Relaxed structures from a DFT study of Ir on Cd's site in CdSe (P63mc)

They can include metastable forms and reference structures, such as a clean host or a free molecule. Learned potentials proposed many of the starting structures, and made any amorphous part.

A periodic cell (Cd23IrSe24, charge -1, net moment 2 μB), relaxed in DD-RSH-CAM with forces of up to 0.14 eV/Å left:
48
Lattice="8.6326 0 -7.0431 -4.3163 7.476 -7.0431 4.3163 7.476 7.0431" pbc="T T T"
Cd 4.309 4.995 -10.551
Cd 6.379 8.782 -10.604
Se 4.284 4.974 -7.9
Se 2.162 8.724 -7.93
Se 6.446 8.738 -7.935
Cd -0.041 9.924 -7.055
Cd 4.394 2.463 -7.031
Cd 2.137 6.227 -7.031
Cd 6.452 6.239 -7.045
Cd 8.612 9.95 -7.018
Cd 4.306 9.98 -7.016
Se 8.621 2.518 -4.618
Se 4.311 2.494 -4.369
Se -2.149 6.237 -4.351
Se 2.128 6.226 -4.374
Se 6.464 6.239 -4.378
Se -0.016 9.968 -4.392
Se 4.311 9.963 -4.365
Se 8.654 9.963 -4.364
Se 6.469 13.72 -4.394
Cd 6.542 1.295 -3.557
Cd 2.159 1.241 -3.478
Cd 8.62 4.911 -3.537
Cd 4.307 4.993 -3.505
Cd 2.133 8.719 -3.499
Cd 6.487 8.72 -3.492
Cd -0.015 12.458 -3.504
Cd 4.319 12.473 -3.512
Cd -0.015 4.974 -3.406
Cd 10.819 8.741 -3.389
Se 8.645 4.998 -0.871
Se -0.025 12.441 -0.851
Se 4.323 12.402 -0.865
Se 2.159 1.137 -0.845
Se -0.086 4.883 -0.771
Se 4.263 4.969 -0.848
Se 2.136 8.68 -0.848
Se 6.507 8.7 -0.843
Se 10.977 8.856 -0.762
Ir 0.206 2.486 -0.108
Cd 2.058 6.172 0.045
Cd 6.449 6.188 -0.001
Cd 10.796 6.336 -0.022
Cd 4.318 9.911 0.02
Cd 2.163 13.63 0.043
Se 6.464 6.223 2.651
Se 2.141 6.258 2.701
Se 4.321 9.975 2.665

A periodic cell (Cd23IrSe24, charge -3), relaxed in DD-RSH-CAM with forces of up to 0.17 eV/Å left:
48
Lattice="8.6326 0 -7.0431 -4.3163 7.476 -7.0431 4.3163 7.476 7.0431" pbc="T T T"
Cd 4.361 5.05 -10.537
Se 2.084 8.733 -8.229
Se 4.286 5.01 -7.885
Se 6.494 8.658 -7.863
Cd 4.2 9.911 -7.219
Cd 6.589 6.111 -7.052
Cd 2.12 6.35 -7.095
Cd 4.324 2.504 -6.979
Cd -2.175 6.34 -7.036
Cd 6.547 13.752 -7.011
Ir 8.133 2.157 -6.451
Se 0.167 9.967 -4.491
Se 4.347 9.974 -4.505
Se 2.148 6.235 -4.409
Se 6.498 6.256 -4.358
Se 8.693 10.01 -4.387
Se 6.482 13.681 -4.366
Cd 6.69 1.445 -4.28
Se 4.203 2.476 -4.33
Se 9.095 2.731 -4.304
Se -2.044 6.189 -4.346
Cd 6.505 8.771 -3.559
Cd 4.304 12.459 -3.551
Cd 4.321 4.979 -3.507
Cd 8.74 5.152 -3.463
Cd -1.934 8.684 -3.484
Cd 2.25 8.712 -3.502
Cd 2.112 1.257 -3.171
Cd 0.06 4.987 -3.158
Se 2.162 8.636 -0.853
Se 6.456 8.739 -0.902
Se 10.774 8.741 -0.873
Se 0.019 12.429 -0.917
Se 4.274 12.47 -0.887
Se 4.252 4.949 -0.85
Se 8.633 5.03 -0.808
Se 1.676 1.377 -0.561
Se -0.133 4.41 -0.555
Cd 4.15 2.31 -0.167
Cd 1.904 6.035 -0.062
Cd 6.405 6.234 0.008
Cd 0.018 9.952 0.002
Cd 4.293 9.973 0.03
Se 2.243 6.376 2.602
Se 6.479 6.305 2.671
Se 4.423 10.063 2.653
Cd 4.318 4.972 3.457
Cd 2.297 8.839 3.561

A periodic cell (Cd23IrSe24, charge -2, net moment 1 μB), relaxed in DD-RSH-CAM with forces of up to 0.13 eV/Å left:
48
Lattice="8.6326 0 -7.0431 -4.3163 7.476 -7.0431 4.3163 7.476 7.0431" pbc="T T T"
Cd 4.343 5.058 -10.531
Se 2.092 8.721 -8.192
Se 4.266 4.994 -7.876
Se 6.484 8.634 -7.853
Cd 4.21 9.884 -7.167
Cd 2.105 6.325 -7.079
Cd -0.095 9.834 -7.149
Cd 4.312 2.483 -6.988
Cd 6.55 6.084 -7.039
Cd -2.198 6.332 -7.033
Cd 8.634 9.942 -7.038
Ir 8.122 2.182 -6.474
Se 0.158 9.963 -4.453
Se 4.353 9.99 -4.47
Se -2.065 6.196 -4.353
Se 2.135 6.232 -4.398
Se 6.482 6.251 -4.366
Se 8.676 10.025 -4.39
Se 6.496 13.733 -4.375
Se 4.23 2.483 -4.332
Se 9.112 2.752 -4.321
Cd 6.714 1.482 -4.207
Cd 6.509 8.767 -3.557
Cd 0.008 12.44 -3.551
Cd 4.333 12.492 -3.553
Cd 4.305 4.987 -3.511
Cd -1.948 8.682 -3.466
Cd 2.26 8.713 -3.491
Cd 8.7 5.144 -3.432
Cd 2.118 1.252 -3.253
Cd 0.042 4.94 -3.285
Se 6.448 8.729 -0.901
Se 10.761 8.733 -0.904
Se 0.003 12.429 -0.886
Se 4.259 12.478 -0.886
Se 4.271 4.947 -0.848
Se 8.614 4.991 -0.791
Se 2.142 8.615 -0.845
Se -0.066 4.554 -0.675
Se 1.806 1.38 -0.645
Cd 1.992 6.036 0.016
Cd 6.414 6.237 0.016
Cd 10.822 6.266 0.017
Cd 4.276 9.966 -0.02
Se 4.408 10.023 2.612
Se 2.228 6.348 2.653
Se 6.476 6.29 2.674
Cd 2.263 8.838 3.53

A periodic cell (Cd23IrSe24, charge +1), relaxed in DD-RSH-CAM:
48
Lattice="8.6326 0 -7.0431 -4.3163 7.476 -7.0431 4.3163 7.476 7.0431" pbc="T T T"
Se 2.15 8.742 -8.004
Se 6.408 8.798 -8.033
Se 4.256 4.979 -7.911
Cd 4.438 2.527 -6.971
Cd 2.119 6.255 -7.02
Cd 6.273 6.384 -7.01
Cd 8.614 9.89 -7.015
Cd 4.279 10.034 -7.037
Se 8.649 2.567 -4.836
Se 0.009 9.95 -4.455
Se 2.09 6.23 -4.36
Se 6.406 6.277 -4.377
Se 8.671 9.934 -4.354
Se 4.317 9.971 -4.395
Se 6.49 13.712 -4.445
Se 4.296 2.491 -4.329
Se -2.15 6.196 -4.327
Cd -2.188 8.745 -3.662
Cd 6.512 1.258 -3.631
Cd 8.594 5.017 -3.628
Cd 4.266 5.011 -3.504
Cd 2.157 8.724 -3.501
Cd 6.478 8.756 -3.463
Cd 0.018 12.42 -3.531
Cd 8.612 12.442 -3.517
Cd 4.326 12.475 -3.543
Cd -0.013 4.972 -3.358
Se 8.667 5.04 -0.959
Se 4.251 4.945 -0.853
Se 0.002 12.367 -0.884
Se 4.346 12.405 -0.896
Se 2.169 8.668 -0.846
Se 6.597 8.71 -0.822
Se 1.97 1.046 -0.743
Se 11.153 8.907 -0.726
Se -0.207 4.943 -0.636
Ir 0.21 2.612 -0.179
Cd 4.243 2.42 -0.058
Cd 6.455 6.185 -0.024
Cd 10.871 6.253 -0.047
Cd 4.375 9.915 -0.009
Cd 2.126 6.199 0.091
Cd 2.173 13.469 0.086
Se 6.471 6.217 2.633
Se 2.179 6.273 2.732
Se 4.367 10.011 2.664
Cd 6.45 8.677 3.564
Cd 2.247 8.781 3.581

A periodic cell (Cd23IrSe24, charge -1), relaxed in DD-RSH-CAM:
48
Lattice="8.6326 0 -7.0431 -4.3163 7.476 -7.0431 4.3163 7.476 7.0431" pbc="T T T"
Cd 4.316 5.051 -10.561
Se 2.091 8.756 -7.985
Se 4.248 5 -7.908
Se 6.435 8.706 -7.871
Cd 4.406 2.484 -7.058
Cd -2.139 6.262 -7.057
Cd 4.253 9.991 -7.056
Cd 6.457 6.191 -7.037
Cd 2.1 6.268 -7.025
Ir 8.38 2.368 -6.753
Se 4.311 2.458 -4.383
Se 8.881 2.653 -4.413
Se -2.114 6.225 -4.372
Se 2.084 6.209 -4.354
Se 6.449 6.231 -4.364
Se 0.065 9.976 -4.411
Se 4.32 9.999 -4.393
Se 8.623 10.028 -4.423
Se 6.513 13.816 -4.449
Cd 6.641 1.403 -3.642
Cd 4.356 12.532 -3.579
Cd 4.28 4.967 -3.521
Cd -2.058 8.712 -3.47
Cd 2.188 8.709 -3.489
Cd 6.489 8.736 -3.543
Cd 8.643 5.081 -3.426
Cd 2.127 1.253 -3.319
Cd -0.053 4.91 -3.333
Se 10.933 8.868 -1.036
Se 4.235 4.938 -0.861
Se 6.521 8.714 -0.894
Se 4.302 12.445 -0.923
Se 0.004 12.458 -0.891
Se 8.641 5.06 -0.787
Se 2.125 8.615 -0.839
Se 1.807 1.291 -0.679
Se -0.186 4.645 -0.683
Cd 10.858 6.392 -0.076
Cd 4.321 9.933 -0.069
Cd 4.138 2.389 -0.034
Cd 1.963 6.052 -0.009
Cd 6.389 6.224 0.007
Cd -0.016 9.969 -0.029
Se 2.164 6.262 2.634
Se 4.397 9.996 2.577
Se 6.474 6.285 2.66
Cd 2.204 8.79 3.371
Cd 4.326 4.997 3.506

A periodic cell (Cd23IrSe24, charge -1, net moment 2 μB), relaxed in DD-RSH-CAM:
48
Lattice="8.6326 0 -7.0431 -4.3163 7.476 -7.0431 4.3163 7.476 7.0431" pbc="T T T"
Cd 4.324 5.048 -10.558
Se 4.271 4.987 -7.905
Se 2.085 8.737 -7.937
Se 6.454 8.667 -7.862
Cd -2.183 6.319 -7.063
Cd 4.263 9.957 -7.055
Cd 8.614 9.969 -7.07
Cd 6.512 6.138 -7.048
Cd 2.111 6.247 -7.026
Ir 8.339 2.325 -6.726
Se 4.327 2.471 -4.394
Se -2.114 6.234 -4.389
Se 2.118 6.222 -4.367
Se 6.465 6.234 -4.382
Se 0.047 9.974 -4.403
Se 4.329 10.008 -4.392
Se 8.63 10.029 -4.422
Se 6.511 13.796 -4.428
Se 8.805 2.613 -4.316
Cd 6.611 1.371 -3.581
Cd 4.352 12.536 -3.571
Cd 4.297 4.968 -3.524
Cd -2.078 8.711 -3.468
Cd 2.192 8.72 -3.498
Cd 6.495 8.739 -3.549
Cd 2.148 1.277 -3.369
Cd -0.023 4.937 -3.376
Cd 8.651 5.08 -3.435
Se 10.832 8.783 -1.01
Se 4.269 4.963 -0.867
Se 2.129 8.649 -0.851
Se 6.473 8.729 -0.899
Se -0.009 12.465 -0.886
Se 4.27 12.489 -0.91
Se -0.076 4.669 -0.758
Se 8.619 5.013 -0.793
Se 1.867 1.361 -0.749
Cd 10.816 6.341 -0.054
Cd 4.299 9.97 -0.06
Cd 4.162 2.43 -0.028
Cd 2.005 6.09 -0.027
Cd 6.406 6.24 0.008
Cd 8.684 9.94 -0.019
Se 2.17 6.261 2.623
Se 4.38 10 2.579
Se 6.471 6.288 2.661
Cd 2.201 8.783 3.403
Cd 4.322 4.996 3.507
